crystal & symmetry & method & result & experiment \\
\hline
Na3Ba2Cu2 & Cmmm & rev-vdW-DF2 & net magnetization 0.00 μ_B/atom & - \\
Nd$_3$CuGeS$_7$ & #173 & r²SCAN & density 5.01 g/cc; energy relative to competing phases -52 meV/atom & density = 5.123 g/cm³ (hexagonal, X-ray density from lattice parameters) \\
NaMgSb & P4/nmm & r²SCAN & volume per atom 27.4 Å³ per atom & volume = 27.57 Å³/atom (diffraction) \\
intermetallic Sc$_3$Ir$_2$ & #164 & r2SCAN+rVV10 & plasma frequency along the a axis 3.30 eV; ħω_p,b 3.30 eV; Drude plasma frequency for E ∥ c 4.68 eV; ħω_p (largest principal component) 4.68 eV & - \\